Calculated properties

Compound  Symmetry  System  Method  Remark  Result  experiment
TaNbMo2Al12  Pmmm  -2.4% uniaxial strain along [100]  DFT (PBEsol)  -  V/N 15 Å3/atom  -
molybdenum mononitride (MoN)  I4/mmm  -  PBE+D3(BJ)  -  density 7.968 g/cc; average nearest-neighbor distance 2.074 Å; a 2.840 Å; unit cell dimension c 11.36 Å; minimum distance from Mo to any other atom 2.074 Å  MoN (hexagonal): density 9.18 g/cm³ (theoretical (full) density)
GeSeSnTe  Pmn21  +2% axial strain in the [001] direction  optB88-vdW  -  strain energy per atom 0.592 meV/atom; uniaxial normal stress (compression negative) 0.302 GPa  -
indium monosulfide (InS)  -  two-dimensional crystal, uniaxially strained in-plane by +1.5%, normal to a shortest lattice vector  HSE06@PBE  -  theoretical min. direct gap 2.796 eV  -
PbGe3Te4  Pm  -  DFT (r2SCAN)  -  electron band mass 0.17 m_0  -
Th2CeO6  Immm  -0.8% uniaxial strain along [001]  DFT (r2SCAN)  doubtful  directional harmonic mean hole mass ⟨1/mh*⟩⁻¹ 1.287 m_0  -
MgO4Zn3  Cm  at a pressure of 7.5 GPa  DFT (PBEsol)  -  V/N 11 Å3/atom  -
GeN8Si4Sn  Pm  (001) in-plane biaxial strain of +1%  HSE06@PBE  -  theoretical band gap 3.9 eV  -
sodium hydrosulfide (NaHS)  P21/m  strained +5.4% in shear between [001] and [010]  DFT (PBEsol)  -  theoretical min. direct gap 3.077 eV  -
α-PbO2-type tin dioxide  -  (010) in-plane biaxial strain of -1%  DFT (PBEsol)  -  V/N 12 Å3/atom  unstrained SnO2 (P42/mnm): volume 11.92 Å³/atom (diffraction)
C7Ta5W2  R-3m  (0001) in-plane biaxial strain of +1.5%  PET-OMat-S (machine-learned potential)  -  strain energy per atom 7.710 meV/atom; mean in-plane stress σ∥ (positive = tensile) 7.496 GPa  -
GeSn2Te3  P-3m1  -  DFT (PBE)  -  V/N 31 Å3/atom  -
Ga2PAs  P3m1  +3% biaxial strain in the (0001) plane, other dimensions held  GFN1-xTB (tight binding)  -  strain energy per atom 18.72 meV/atom; mean in-plane stress σ∥ (positive = tensile) 3.996 GPa  -
MgCdZn2O4  P3m1  -  DFT (PBE)  -  V/N 13 Å3/atom  -
HfNbO8Ta2  Imm2  -3% axial strain in the [010] direction  DFT (PBE)  -  theoretical band gap 0.0 eV  -
GeRu2Si  P21  (001) in-plane biaxial strain of +1%  PET-OMat-S (machine-learned potential)  -  V/N 14 Å3/atom  -
CsF6KSi  F-43m  -  DFT (PBEsol)  -  a 8.548 Å; density 3.341 g/cc; average nearest-neighbor distance 2.009 Å; shortest center-to-vertex distance in the F coordination polyhedron 1.712 Å; longest F–neighbour distance in the first coordination sphere 1.712 Å  -
In2N7Sc5  I4/mmm  (110) in-plane biaxial strain of +1%  DFT (PBE)  doubtful: the gap is so narrow that the bands may be inverted  directional harmonic mean hole mass ⟨1/mh*⟩⁻¹ 0.383 m_0  -
B6Co21In2  Fm-3m  -  DFT (PBE)  -  V/N 10 Å3/atom  -
B2 CuTi  Pm-3m  -  DFT (PBEsol)  -  density 6.577 g/cc; average nearest-neighbor distance 2.634 Å; a 3.041 Å; Ti-site bond length averaged over the 8 nearest neighbours 2.634 Å  CuTi (amorphous): density 6.25 g/cm³
AuBiCuSn  P3m1  (11-20) in-plane biaxial strain of -1%  DFT (PBE)  -  V/N 23 Å3/atom  -
B3N4Sc  Imm2  constrained to the AlB3N4 lattice  DFT (r2SCAN)  -  DOS within ~0.2 eV of EF 0.141 states/eV per atom  -
Cu3Mn2  I4/mmm  -0.5% axial strain in the [100] direction  DFT (PBEsol)  -  unit cell dimension c 13.66 Å; density 8.128 g/cc; average nearest-neighbor distance 2.511 Å; shortest center-to-vertex distance in the Mn coordination polyhedron 2.516 Å; longest Mn–neighbour distance in the first coordination sphere 3.014 Å; average strain perpendicular to the loading direction 0.251 %  -
CoMnP  Pnma  -  DFT (LDA)  doubtful: it includes the strain energy of another functional's geometry  formation energy per atom -0.7 eV atom⁻¹  -
Fe2GeSi  P-6m2  -  AM05  -  magnetization M 0.6 μB/atom  FeSi0.5Ge0.5 (alloy, P213): saturation moment per atom 0.1 μB (polycrystal, spontaneous moment)
Al2AsP  P3m1  -  DFT (r2SCAN)  -  formation energy per atom -0.7 eV atom⁻¹  -
α-quartz silica  P3221  -  DFT (PBE)  -  stiffness matrix element C33 106.3 GPa; stiffness matrix element C44 56.52 GPa; νH 0.125; polycrystalline longitudinal sound velocity 6.165 km s⁻¹; transverse sound velocity vt of the polycrystalline aggregate 4.036 km s⁻¹; θD from the mean sound velocity 563.4 K  C33 107.2 GPa (quartz, single crystal, 293 K), C44 57.3 GPa (α-quartz, single crystal), Poisson's ratio 0.078 (α-quartz, single crystal, 298 K, adiabatic, isotropic average from single-crystal data), longitudinal speed of sound 5900 m/s, or 5.9 km/s (quartz), transverse speed of sound 4.09 km/s (295 K, Voigt-Reuss-Hill average of measured elastic constants), Debye temperature 560 K (quartz, single crystal, low-temperature limit)
CaO4Sr  C2/m  -  DFT (PBEsol)  doubtful  electron band mass 1.42 m_0  -
O4SnZr  Cmmm  (010) in-plane biaxial strain of -1%  hybrid DFT (HSE06)  -  theoretical min. direct gap 4.034 eV  -
defect chalcopyrite Al2HgTe4  -  at a pressure of 4 GPa  DFT (PBEsol)  -  V/N 29 Å3/atom  -
copper aluminum ditelluride (CuAlTe2)  -  two-dimensional crystal, uniaxially strained in-plane by +1.5%, normal to a shortest lattice vector  DFT (PBEsol)  doubtful  directional harmonic mean hole mass ⟨1/mh*⟩⁻¹ 0.363 m_0  -
GeSi6  R3m  +1.5% shear strain between [11-20] and [1-100]  DFT (r2SCAN)  -  theoretical min. direct gap 1.452 eV  -